compound; space group; case; method; remark; result; experiment
CsCl-type RhAl; -; substitutional iron on the rhodium site (FeRh), 1/16 substitution; DFT (LDA); doubtful: it includes the strain energy of another functional's geometry; ΔE_sub 1.0 eV; -
HT-clinoenstatite MgSiO3; -; (001) surface, 7.4 Å thick film; DFT-PBE; -; E_vac − E_CBM 3.3 eV; -
Hf2VSe6; C2/m; sheet, 1 layer; PBE+D3(BJ); -; "average distance from each atom to its closest neighbor 2.591 Å; thickness between the outermost atoms 3.247 Å; unit-cell edge length a 3.599 Å; b lattice parameter 18.70 Å"; -
orthorhombic tridymite (SiO2); C2221, no. 20; -; HSEsol; -; calculated minimum direct band gap 7.328 eV; SiO2 (P42/mnm): optical gap 8.75 eV (single crystal, 290 K, optical absorption threshold)
Ni3Si; Pm-3m, no. 221; substitutional silver on the nickel site (AgNi), 1/24 substitution; DFT-PBEsol; -; ΔE_sub 1.7 eV; -
InGaPAs; P3m1, no. 156; (11-20) surface, 4.1 Å thick film; HSE06@PBE; -; ionization potential 6.0 eV; -
YSc2Al3N6; C2, no. 5; neutral nitrogen self-interstitial (N_i), periodic cell with 36 atoms; DFT-PBEsol; doubtful: the moment doesn't fit the electron count, so bands are partly filled on this k-mesh; "total magnetization of the cell 0.845 μB; maximum local spin moment 0.109 μB"; -
TiVO4; Pmn21, no. 31; (100) surface, 3.7 Å thick film; DFT-PBEsol; -; "average distance from each atom to its closest neighbor 1.770 Å; vertical distance between the film's topmost and bottommost nuclei 2.365 Å; minimum distance between any two atoms 1.748 Å"; -
BeCoNiGe; F-43m; (110) surface, 3.9 Å film; DFT-PBEsol; -; E_surf 1.8 J m⁻²; -
Pt7Au; Fm-3m, no. 225; neutral gold-on-platinum antisite defect (AuPt) (next to 12 Pt), periodic cell with 32 atoms; DFT-PBEsol; -; average DOS within approximately ±0.4 eV of the Fermi level 1.224 states/eV per atom; -
Mo3Sb7; Im-3m, no. 229; substitutional germanium on the antimony site (GeSb) (7-fold site), 1/28 substitution; TPSS; doubtful: it includes the strain energy of another functional's geometry; ΔE_sub 0.5 eV; -
AsN; Cmc21; sheet, 3 layers; rev-vdW-DF2; -; ionization potential 5.1 eV; -
In3P2As; P3m1, no. 156; -; DFT (LDA); doubtful: it includes the strain energy of another functional's geometry; formation energy from the elements -0.2 eV atom⁻¹; -
Ta5NbN3; Cm, no. 8; substitutional phosphorus on the nitrogen site (PN) (site 2 of 2), 1/9 substitution; r²SCAN+D3(BJ)-ATM; doubtful: it includes the strain energy of another functional's geometry; ΔE_sub 3.7 eV; -
ordered Si0.625Ge0.375; P1, no. 1; neutral germanium vacancy (VGe) (site 3 of 3), supercell of 32 atoms, under germanium-rich conditions; vdW-DF-cx; doubtful: it includes the strain energy of another functional's geometry; defect formation energy 2.4 eV; -
rosiaite-type PbSb2O6; -; (11-20) surface, 10.8 Å thick film; DFT-HSE06; -; E_vac − E_CBM 4.6 eV; -
HfNb3N4; Imm2, no. 44; (100) surface, 6.0 Å thick film; DFT-r2SCAN; -; average DOS within approximately ±0.2 eV of the Fermi level 0.487 states/eV per atom; -
KNaTaNbO6; F-43m, no. 216; -; DFT-PBEsol; -; unit-cell edge length a 7.935 Å; -
ordered Hf0.5Ti0.5Si2; P21/m, no. 11; -; DFT-PBEsol; -; average DOS within approximately ±0.4 eV of the Fermi level 0.265 states/eV per atom; -
Pb2CdS2Se; P3m1, no. 156; -; DFT-HSE06; -; "calculated maximum gap around the Fermi energy 1.247 eV; calculated gap between the highest occupied and lowest unoccupied levels 1.247 eV"; -
Cd2HgS2Te; P3m1, no. 156; (11-20) surface, 8.6 Å thick film; HSEsol; -; ionization potential 6.1 eV; -
scheelite-type HfGeO4; -; substitutional fluorine on the oxygen site (FO), 1/16 substitution; DFT-r2SCAN; doubtful: it includes the strain energy of another functional's geometry; ΔE_sub 1.8 eV; -
ordered PbS0.8Se0.2; C2/m, no. 12; (100) surface, 6.2 Å thick film; DFT-PBE; -; E_surf 0.4 J m⁻²; -
MgGeN2; R3m; C substituting for N (next to 3 Ge and 1 Mg), 1 in 14; DFT-PBEsol; -; "unit-cell edge length a 3.193 Å; c-axis length 16.34 Å; average distance from the dopant site to its 4 nearest neighbors 2.015 Å; lattice volume change on a per-atom basis 0.460 %"; -